Q: What does GGA-PBE give for MgV4Ru in I4/mcm, #140?
A: The volume is 16.2 Å³/atom.

Task: estimate the GW (G0W0@PBEsol) result for BaMg2P2 in P-3m1 (+0.75% biaxial strain in the (0001) plane).
Answer: computed smallest direct gap 2.532 eV

Q: What does PET-MAD-S 1.6 (machine-learned potential) give for ordered Na0.6Li0.4F in R-3m, #166 (+4.5% uniaxial strain along [0001])?
A: The volume is 10.7 Å³/atom.

Task: estimate the GGA-PBE result for CaBaSn2O6 in P4/mmm (on the lattice of CaPbSn2O6).
Answer: mean electron effective mass 0.19 m_e

Q: What does rev-vdW-DF2 give for lanthanum monochloride (LaCl) in R-3m, #166?
A: The volume is 32.1 Å³/atom.

Task: estimate the PET-OMAD-S+D3(BJ) (machine-learned potential) result for 2H-aluminum nitride.
Answer: transverse speed of sound in a polycrystal 5.991 km/s and elastic Debye temperature 911.2 K
Experiment gives it a transverse speed of sound of 6333 m/s (wurtzite) and a Debye temperature of 1150 K (298 K).

Task: estimate the PET-MAD-S 1.6 (machine-learned potential) result for SrTl in Pm-3m, #221.
Answer: volume 33.4 Å³/atom
Measurements on SrTl (Pm-3m) find a volume of 32.92 Å³/atom (diffraction).

Task: estimate the r²SCAN result for hcp scandium in P63/mmc, #194 (at 4.5 GPa).
Answer: computed band gap 0.00 eV
Experimentally, Sc (P63/mmc) at ambient pressure has a band gap of 0 eV (a metal, no gap).

Q: What does r²SCAN give for TiGeO4 in F-43m, #216 (remark: doubtful)?
A: The mean electron effective mass is 6.21 m_e.

Q: What does HSE06@PBE give for ordered AlP0.5As0.5 in P3m1, #156 (at 2 GPa)?
A: The computed band gap is 2.29 eV.

Q: What does GGA-PBE give for ordered K0.5Na0.5Pt2Se1.5S1.5 in Cm, #8 (-1.6% biaxial strain in the (001) plane) (remark: doubtful)?
A: The hole mass (harmonic mean over directions) is 1.457 m_e.

Q: What does GGA-PBE give for ordered Al0.5Ga0.5P in P3m1, #156?
A: The volume is 20.9 Å³/atom.